Calculations on AlCuW (space group P3112, No. 151) with r2SCAN meta-GGA yield a D(E) averaged from about 0.2 eV below to about 0.2 eV above EF of 0.537 states/eV per atom.

Calculations on Ba3NbSn2O9 (space group P-3m1) with r2SCAN meta-GGA (remark: without LO-TO splitting) yield a highest optical phonon frequency at Γ of 638 cm⁻¹.

With PET-OMat-S (machine-learned potential), we obtain for Sn2Ru (space group I4/mcm, No. 140) (+1.6% equibiaxial strain in (100)) (remark: without LO-TO splitting) a highest optical phonon frequency at Γ of 203 cm⁻¹.

With PET-OMAD-S (machine-learned potential), we obtain for Ta2WAl (space group Fm-3m) a lowest ω_opt(Γ) (< 0 if imaginary) of 98.82 cm⁻¹.

Calculations on RhBaAsO6 (space group P312, No. 149) with PBEsol+DMFT yield a maximum long-time d-shell magnetic moment in the paramagnetic phase of 1.278 μB and a largest instantaneous d-shell moment m_inst of 1.809 μB.

With r2SCAN meta-GGA, we obtain for In2S2Se (space group I41md, No. 109) an ε∞ (isotropic average) of 4.655, a mean long-wavelength refractive index of 2.158 and a birefringence (ne − no) of -0.056.

Calculations on SnPtZr (space group P-62m, No. 189) with HSEsol yield a computed bandgap of 0.00 eV.

Calculations on CdPd3 (space group R-3m, No. 166) with optPBE-vdW yield a computed bandgap of 0.00 eV.

Calculations on Rb2SCl6 (space group Fm-3m, No. 225) (uniaxially strained by +1% along [111]) with PBEsol+D3(BJ) yield a static εr of 8.1.

With HSE06 hybrid DFT, we obtain for Ba6MgZnS8 (space group R32) (remark: without LO-TO splitting) a highest optical phonon frequency at Γ of 443 cm⁻¹.

When unstrained ZnS (4-layer polytype, P63mc) is measured, the volume is 19.81 Å³/atom (diffraction). Calculations on 4H-zinc sulfide (uniaxially strained by +0.8% along [0001]) with r2SCAN meta-GGA yield a volume per atom of 19.6 Å^3/atom.

With r2SCAN meta-GGA, we obtain for InAlZnTi3 (space group I4/mmm, No. 139) a volume per atom of 16.7 Å^3/atom.

With RPA@r2SCAN, we obtain for chalcopyrite BeCN2 (space group I-42d, No. 122) a heat of formation of -0.45 eV/atom.

With DFT (PBEsol), we obtain for Pd2VLi (space group P4/mmm, No. 123) a D(E) averaged from about 0.2 eV below to about 0.2 eV above EF of 0.818 states/eV per atom, an average Fermi velocity of 3.646 10⁵ m/s, a VRH shear modulus G of 56.45 GPa, a Hill-averaged Young's modulus of 141.9 GPa, a c11 of 261.7 GPa and a c12 of 49.14 GPa.

With DFT (PBEsol), we obtain for CoMn (space group Pmma, No. 51) (remark: without LO-TO splitting) a highest optical phonon frequency at Γ of 322 cm⁻¹.

With DFT (PBEsol), we obtain for InZnSrSi2 (space group Imm2, No. 44) an electrical resistivity at 300 K of 23.2 μΩ·cm.